Computed values

PBE+D3(BJ) run on α-mercury(II) iodide, 2D sheet, 3 monolayers finished: conduction band minimum below the vacuum level = 4.67 eV
DFT-PBE run on orthorhombic copper germanium selenide (100), d_slab = 4.0 Å finished: conduction band minimum below the vacuum level = 3.80 eV
DFT-PBEsol run on ordered Hf0.5Ti0.5O2 (010) (No. 7), d_slab = 4.9 Å finished: conduction band minimum below the vacuum level = 4.34 eV
DFT (LDA) run on α-germanium monoselenide, 2D sheet, 4 monolayers finished: conduction band minimum below the vacuum level = 3.94 eV; vs experimental value: GeSe (Pnma): electron affinity = 4.27 eV (ionisation energy less the band gap)
PBE0@PBE run on HfZrO4 (Pmmn), (100) surface, 7.1 Å film finished: conduction band minimum below the vacuum level = 1.24 eV
r²SCAN+rVV10 run on TiAsCl (No. 156), 2D sheet, 2 monolayers (remark: doubtful) finished: conduction band minimum below the vacuum level = 4.42 eV
DFT-PBE run on H-lanthanum borate (010) (No. 11), d_slab = 7.7 Å finished: conduction band minimum below the vacuum level = 2.70 eV
PBEsol+D3(BJ) run on rocksalt lithium iodide (110), d_slab = 8.5 Å finished: conduction band minimum below the vacuum level = 2.05 eV; vs experimental value: LiI (Fm-3m): electron affinity = 1.4 eV
DFT (LDA) run on indium(III) sulfide (In2S3) (No. 167), (0001) surface, d_slab = 11.9 Å finished: conduction band minimum below the vacuum level = 6.14 eV
RPBE+D3 run on indium(I) iodide (InI), (001)-cut slab, thickness ≈ 12 Å finished: conduction band minimum below the vacuum level = 3.27 eV
DFT-HSE06 run on 1T-hafnium disulphide (No. 164), 2D sheet, 1L finished: conduction band minimum below the vacuum level = 4.91 eV
DFT-PBE run on zinc-blende ZnSe (F-43m), (110) surface, 6.1 Å film finished: conduction band minimum below the vacuum level = 3.80 eV; vs experimental value: electron affinity = 4.12 eV ((110) face, photoemission ionisation energy minus band gap)
DFT-PBEsol run on LiAg3Cl4 (100) (No. 12), d_slab = 19.1 Å finished: conduction band minimum below the vacuum level = 4.58 eV
DFT-PBE run on Mg5ZnO6 (100) (No. 12), d_slab = 13.6 Å finished: conduction band minimum below the vacuum level = 2.75 eV
DFT-PBE run on SnPtSe3S, sheet finished: conduction band minimum below the vacuum level = 4.60 eV
DFT-r2SCAN run on marcasite-type iron diphosphide (010) (No. 58), d_slab = 14.1 Å (remark: doubtful) finished: conduction band minimum below the vacuum level = 5.18 eV